First-principles data

| formula | space group | case | theory | remark | result | expt. |
|---|---|---|---|---|---|---|
| BGa₅P₆ | P3m1 | neutral gallium-on-phosphorus antisite defect (Ga_P) (site 3 of 6), 36-atom cell, from the pure elements | PBEsol+D3(BJ) | doubtful | defect formation enthalpy ΔH_f 2.32 eV | - |
| Zn2SSe | R3m | neutral Zn vacancy (next to 1 S and 3 Se), 28-atom cell, from the pure elements | LAK | doubtful: it includes the strain energy of another functional's geometry | defect formation enthalpy ΔH_f 3.76 eV | - |
| In3GaPAs3 | R3m | neutral Ga vacancy, 32-atom cell, from the pure elements | MACE-MPA-0+D3(BJ) (machine-learned potential) | - | defect formation enthalpy ΔH_f 2.42 eV | - |
| SnGeSi8 | R3m | - | GGA-PBE | - | unit-cell edge length a 3.971 angstrom; c lattice constant 48.71 angstrom | - |
| ordered Rb₀.₅K₀.₅LaTe₂ | C2/m | - | GGA-PBE | - | volume per atom 40.8 Å³/atom | - |
| AlInO₃ | R3c | - | GGA-PBE | - | unit-cell edge length a 5.199 angstrom; c lattice constant 13.52 angstrom | - |
| MnS (manganese monosulfide) | Fm-3m | (110) surface, 10.1 Å film | GGA-PBE | - | E_vac − E_F 4.20 eV | - |
| MoNbS₂Se₂ | P3m1 | neutral selenium vacancy (V_Se) (next to 3 Nb), 24-atom cell | r²SCAN+D3(BJ) | - | average outward relaxation of the first-neighbor shell around the defect 0.148 angstrom; largest displacement of a host atom 0.373 angstrom | - |
| ordered Al₀.₂₅In₀.₇₅P₀.₂₅As₀.₇₅ | Pm | - | GGA-PBEsol | - | volume per atom 26.0 Å³/atom | - |
| ZrTiSi2 | Pmn21 | neutral Si vacancy (next to 2 Si, 4 Ti and 3 Zr), 32-atom cell | GGA-PBE | - | DOS within ~0.4 eV of E_F 0.516 states/eV per atom | - |
| KBiS₂ (potassium bismuth sulfide) | R-3m | neutral copper interstitial defect (Cuᵢ), 28-atom cell, from the pure elements | DFT-LDA | doubtful: it includes the strain energy of another functional's geometry | defect formation enthalpy ΔH_f 1.33 eV | - |
| 1T-germanium diiodide | - | - | DFT-LDA | - | calculated E_g^dir 1.848 eV | band gap = 2.59 eV (optical measurement) |
| cubic vanadium monocarbide | - | - | DFT-LDA | doubtful: it includes the strain energy of another functional's geometry | enthalpy of formation -0.53 eV/atom | formation enthalpy = -100.9 kJ/mol (298 K) |
| WMo2 | P-3m1 | (10-10) surface, 11.5 Å film | r²SCAN | - | DOS within ~0.2 eV of E_F 0.632 states/eV per atom | - |
| trigonal Te | P3121 | neutral Te vacancy, 27-atom cell, from the pure elements | DFT-LDA | doubtful: it includes the strain energy of another functional's geometry | defect formation enthalpy ΔH_f 0.81 eV | Te (P3121): vacancy formation energy = 0.8 eV (single crystal, approximate, from quenched-in acceptor concentration attributed to vacancies, quenching) |
| CoNi3Si4 | Pm | Pt substituting for Ni (site 1 of 3), 1 in 12 | rev-vdW-DF2 | - | DOS within ~0.4 eV of E_F 0.285 states/eV per atom | - |
| AlCZr₂ MAX phase | P6₃/mmc | - | PET-OMAD-S (machine-learned potential) | - | volume per atom 16.9 Å³/atom | - |
| AlN | F-43m | (110) surface, 10.8 Å film | HSE06@PBE | - | ionization potential (IP) 6.54 eV | AlN (P63mc): ionisation energy = 9.5 eV (air-exposed epitaxial film, unchanged after sputter and anneal, synchrotron ARUPS) |
| ordered In₀.₅Ga₀.₂₅Al₀.₂₅N | I-4 | - | DFT-LDA | - | calculated largest gap near E_F 0.870 eV; calculated occupied-unoccupied gap 0.870 eV | - |
| WC-type molybdenum phosphide | - | (11-20) surface, 6.4 Å film | GGA-PBEsol | - | E_vac − E_F 4.62 eV | - |
| C₃NbTa₂ | Immm | (001) surface, 19.0 Å film | RPBE | - | E_vac − E_F 3.74 eV | - |
| GeHgSb₂ | R3m | silicon atom occupying an antimony lattice site (Si_Sb) (next to 3 Ge and 1 Hg), 12.5% Si | DFT-LDA | doubtful: the k-mesh, or the interpolation on it, may be too coarse | DOS within ~0.4 eV of E_F 0.297 states/eV per atom | - |
| Cs₃F₂H | Immm | (001) surface, 6.4 Å film | DFT-LDA | - | γ_surf 0.47 J/m^2 | - |
| ordered Mg₀.₂₅Zn₀.₇₅O | Pm-3m | - | HSE06@PBE | - | calculated bandgap energy 2.76 eV | Mg0.25Zn0.75O (alloy, P63mc): band gap = 3.83 eV (film, optical absorption) |
| YAlO3 | - | (11-20) film, about 11 Å thick, with S for the outermost O | HSE06@PBE | - | calculated E_g^dir 4.606 eV | - |
| HfN₃Ti₂ | I4/mmm | neutral hafnium vacancy (V_Hf), 30-atom cell, from the pure elements | GGA-PBEsol | - | defect formation enthalpy ΔH_f 3.53 eV | - |
| ordered Ga₀.₅Al₀.₅As | P3m1 | silicon atom occupying an aluminum lattice site (Si_Al), under -0.8% of biaxial strain in the (0001) plane, 1 in 9 | GGA-PBEsol | - | unit-cell edge length a 3.979 angstrom; c lattice constant 6.627 angstrom; average distance from the dopant site to its 4 nearest neighbors 2.396 angstrom; relative change in volume per atom 0.006 % | - |
| Mg₂O₄SnZn | Cmmm | - | r²SCAN+rVV10 | doubtful: it includes the strain energy of another functional's geometry | ΔH_mix relative to Mg₃ZnO₄ (Cmmm) and Sn₃ZnO₄ (Cmmm) 186.2 meV atom⁻¹ | - |
| In2Ga2Te3S | R3m | - | r²SCAN+rVV10+SOC | doubtful: it includes the strain energy of another functional's geometry | enthalpy of formation -0.39 eV/atom | - |
| HfNa₂O₆W | R-3 | - | GGA-PBE | - | enthalpy of formation -2.56 eV/atom | - |
| ordered Ge₀.₃Si₀.₇ | Cm | gallium atom occupying a silicon lattice site (Ga_Si) (site 2 of 7), 1 in 21 | PET-OMat-S (machine-learned potential) | - | substitution energy 0.24 eV | - |
| beta-silicon nitride | - | neutral nitrogen vacancy (V_N) (site 2 of 2), 28-atom cell, Si-rich | GGA-PBEsol | - | defect formation enthalpy ΔH_f 3.63 eV | - |